Formula & Space group & Case & Theory & Remark & Result & expt. \\
\hline
Ge3Si3N8 & R3 & - & GGA-PBEsol & - & length of lattice vector a 9.409 Å; c-axis lattice parameter 5.778 Å; theoretical density 4.658 g/cc; avg. NN distance rNN 1.771 Å & - \\
EuB2TiO6 & R-3 & - & PBE+U & - & length of lattice vector a 4.955 Å; c-axis lattice parameter 16.39 Å & - \\
α-chromic oxide & - & - & GGA-PBEsol & - & length of lattice vector a 4.848 Å; c-axis lattice parameter 13.73 Å; theoretical density 5.418 g/cc; avg. NN distance rNN 1.939 Å; minimum first-shell distance around Cr 1.939 Å; longest Cr bond length in the first coordination shell 1.999 Å & a = 4.958 Å (corundum, 298 K), density = 5.2 g/cm³ (theoretical full density) \\
GeSiN2O & Cm & -1% biaxial strain in the (001) plane & GGA-PBEsol & - & length of lattice vector a 5.581 Å; b 9.020 Å; c-axis lattice parameter 5.005 Å; theoretical density 3.816 g/cc; avg. NN distance rNN 1.708 Å; minimum first-shell distance around Ge 1.760 Å & - \\
Be5Fe2Al4 & C2/m & -3.6% biaxial strain in the (001) plane & GGA-PBE & - & length of lattice vector a 7.264 Å; b 4.215 Å; c-axis lattice parameter 7.952 Å; theoretical density 3.729 g/cc; avg. NN distance rNN 2.252 Å; minimum first-shell distance around Al 2.425 Å & - \\
SrNaP & P-62m & - & GGA-PBE & - & length of lattice vector a 7.699 Å; c-axis lattice parameter 4.497 Å; theoretical density 3.055 g/cc; avg. NN distance rNN 3.022 Å; minimum first-shell distance around Na 2.920 Å; longest Na bond length in the first coordination shell 3.570 Å & - \\
Al2CdNiBe2 & Pm & at 12 GPa & GGA-PBE & - & length of lattice vector a 5.356 Å; b 4.963 Å; c-axis lattice parameter 5.983 Å; theoretical density 5.235 g/cc; avg. NN distance rNN 2.257 Å; ⟨d⟩ from the Cd site to its 9 NNs 2.657 Å & - \\
titanium & Im-3m & - & GGA-PBE & - & length of lattice vector a 3.256 Å; theoretical density 4.605 g/cc; avg. NN distance rNN 2.820 Å; minimum distance from Ti to any other atom 2.820 Å & a = 3.32 Å (bcc), density = 4.32 g/cm³ (β, bcc, high-temperature phase, actual measurement temperature unclear) \\
Si3Ge2Sn & Imm2 & -0.5% biaxial strain in the (001) plane & GGA-PBE & - & length of lattice vector a 4.041 Å; b 4.047 Å; c-axis lattice parameter 17.36 Å; theoretical density 4.074 g/cc; avg. NN distance rNN 2.454 Å; minimum first-shell distance around Sn 2.577 Å & - \\
Ni2MnGe2 & Cmcm & -3% biaxial strain in the (100) plane & LDA & doubtful & length of lattice vector a 4.074 Å; b 6.470 Å; c-axis lattice parameter 9.328 Å; theoretical density 8.579 g/cc; avg. NN distance rNN 2.284 Å; minimum first-shell distance around Mn 2.457 Å & - \\
NiPt2Fe & P4/mmm & -2% uniaxial strain along [001] & GGA-PBEsol & - & length of lattice vector a 3.838 Å; c-axis lattice parameter 3.557 Å; theoretical density 16.00 g/cc; avg. NN distance rNN 2.616 Å; minimum first-shell distance around Ni 2.616 Å; longest Ni bond length in the first coordination shell 2.714 Å & unstrained NiPt2Fe (ferronickelplatinum, P4/mmm): a = 3.871, c = 3.635 Å, density = 15.39 g/cm³ (calculated from X-ray cell) \\
lutetium nickel borocarbide & I4/mmm & - & GGA-PBEsol & - & length of lattice vector a 3.431 Å; c-axis lattice parameter 10.47 Å; theoretical density 8.783 g/cc; avg. NN distance rNN 1.834 Å; minimum first-shell distance around Lu 2.426 Å; longest Lu bond length in the first coordination shell 2.426 Å & a = 3.464, c = 10.631 Å (diffraction) \\
TaSiC2 & P3m1 & +1.5% biaxial strain in the (0001) plane & GGA-PBE & - & length of lattice vector a 3.269 Å; c-axis lattice parameter 5.506 Å; theoretical density 7.596 g/cc; avg. NN distance rNN 1.980 Å; minimum first-shell distance around Ta 2.069 Å; longest Ta bond length in the first coordination shell 2.175 Å & - \\
Ru2SrBaO6 & Amm2 & - & GGA-PBEsol & - & length of lattice vector a 7.461 Å; b 3.247 Å; c-axis lattice parameter 10.32 Å; theoretical density 6.946 g/cc; avg. NN distance rNN 2.109 Å; minimum first-shell distance around Sr 2.528 Å & - \\
Pb3Sr & Pm-3m & - & r²SCAN & - & length of lattice vector a 5.009 Å; theoretical density 9.373 g/cc; avg. NN distance rNN 3.542 Å; minimum first-shell distance around Pb 3.542 Å; longest Pb bond length in the first coordination shell 3.542 Å & - \\
Ge2SiN4 & Pm & - & r²SCAN & - & length of lattice vector a 7.898 Å; b 3.021 Å; c-axis lattice parameter 7.901 Å; theoretical density 4.663 g/cc; avg. NN distance rNN 1.782 Å; cell angle beta (conventional cell) 119.9 deg & - \\
V2OTeI2 & P4mm & at 8 GPa & r2SCAN+rVV10 & - & length of lattice vector a 3.810 Å; c-axis lattice parameter 8.263 Å; theoretical density 6.912 g/cc; avg. NN distance rNN 2.448 Å; minimum first-shell distance around V 1.926 Å; longest V bond length in the first coordination shell 1.926 Å & - \\
MnKCsH6 & F-43m & - & GGA-PBEsol & - & length of lattice vector a 8.519 Å; theoretical density 2.503 g/cc; avg. NN distance rNN 1.957 Å & - \\
NiCo2RuSi8 & Cm & at 12 GPa & r²SCAN & - & length of lattice vector a 12.50 Å; b 3.706 Å; c-axis lattice parameter 6.537 Å; theoretical density 5.580 g/cc; avg. NN distance rNN 2.266 Å; minimum first-shell distance around Ru 2.360 Å & - \\
chalcopyrite silver aluminum diselenide & I-42d & - & GGA-PBE & - & length of lattice vector a 6.028 Å; c-axis lattice parameter 11.12 Å; theoretical density 4.811 g/cc; avg. NN distance rNN 2.488 Å; minimum first-shell distance around Ag 2.676 Å; longest Ag bond length in the first coordination shell 2.676 Å & a = 5.968, c = 10.77 Å (chalcopyrite, 298 K), density = 4.99 g/cm³ (chalcopyrite, 298 K) \\
simple cubic Bi & Pm-3m & at 3 GPa & GGA-PBE & - & length of lattice vector a 3.214 Å; theoretical density 10.46 g/cc; avg. NN distance rNN 3.214 Å; minimum first-shell distance around Bi 3.214 Å; longest Bi bond length in the first coordination shell 3.214 Å; ΔV/V0 -5.445 % & Bi (R-3m) at ambient pressure: density = 9747 kg/m³, or 9.747 g/cm³ (293 K) \\
Ga3As2Sb & P3m1 & - & GGA-PBE & - & length of lattice vector a 4.180 Å; c-axis lattice parameter 10.24 Å; theoretical density 5.151 g/cc; avg. NN distance rNN 2.519 Å & - \\
Al4YBN6 & P3m1 & at 12 GPa & GGA-PBE & - & length of lattice vector a 3.079 Å; c-axis lattice parameter 15.17 Å; theoretical density 3.889 g/cc; avg. NN distance rNN 1.822 Å; minimum first-shell distance around B 1.494 Å; longest B bond length in the first coordination shell 1.494 Å & - \\
Ga6SbAs5 & P3m1 & +4.5% biaxial strain in the (11-20) plane & GGA-PBEsol & - & length of lattice vector a 4.178 Å; c-axis lattice parameter 21.02 Å; theoretical density 4.951 g/cc; avg. NN distance rNN 2.521 Å; minimum first-shell distance around Sb 2.615 Å; longest Sb bond length in the first coordination shell 2.765 Å & - \\
Fe2CoNi & P2/m & - & GGA-PBE & - & length of lattice vector a 2.455 Å; b 3.987 Å; c-axis lattice parameter 4.740 Å; theoretical density 8.330 g/cc; avg. NN distance rNN 2.439 Å; cell angle beta (conventional cell) 99.84 deg & - \\
chalcopyrite copper gallium selenide & I-42d & +1% uniaxial strain along [110] & GGA-PBEsol & - & length of lattice vector a 5.603 Å; c-axis lattice parameter 11.01 Å; theoretical density 5.595 g/cc; avg. NN distance rNN 2.398 Å; minimum first-shell distance around Se 2.386 Å; longest Se bond length in the first coordination shell 2.439 Å & unstrained CuGaSe2 (I-42d): a = 5.618 Å; unstrained CuGaSe2 (chalcopyrite, I-42d): density = 5.57 g/cm³ (X-ray density, X-ray diffraction) \\
KLiSO4 & P63 & - & GGA-PBE & - & length of lattice vector a 5.204 Å; c-axis lattice parameter 8.801 Å; theoretical density 2.287 g/cc; avg. NN distance rNN 1.754 Å & a = 5.14, c = 8.62 Å (H1_4), density = 2.393 g/cm³ \\
Nb5C6 & P63/mcm & - & r²SCAN & - & length of lattice vector a 5.499 Å; c-axis lattice parameter 10.10 Å; theoretical density 6.741 g/cc; avg. NN distance rNN 2.212 Å; minimum first-shell distance around Nb 2.212 Å; longest Nb bond length in the first coordination shell 2.213 Å & - \\
NbTa3O10 & Pmm2 & -1% biaxial strain in the (100) plane & GGA-PBE & - & length of lattice vector a 3.865 Å; b 7.347 Å; c-axis lattice parameter 6.172 Å; theoretical density 7.541 g/cc; avg. NN distance rNN 1.936 Å; minimum first-shell distance around Nb 1.915 Å & - \\
Si8CGe7 & Amm2 & -2% uniaxial strain along [100] & r²SCAN & - & length of lattice vector a 3.745 Å; b 15.25 Å; c-axis lattice parameter 10.86 Å; theoretical density 3.990 g/cc; avg. NN distance rNN 2.263 Å; minimum first-shell distance around Si 1.949 Å & - \\
ReTi2WS8 & P-6m2 & +0.8% biaxial strain in the (0001) plane & PBE+D3(BJ) & - & length of lattice vector a 3.259 Å; c-axis lattice parameter 23.35 Å; theoretical density 5.585 g/cc; avg. NN distance rNN 2.413 Å; minimum first-shell distance around Ti 2.407 Å; longest Ti bond length in the first coordination shell 2.425 Å & - \\
GeSb2Se4 & I-4m2 & - & GGA-PBEsol & - & length of lattice vector a 5.648 Å; c-axis lattice parameter 11.14 Å; theoretical density 5.907 g/cc; avg. NN distance rNN 2.790 Å & - \\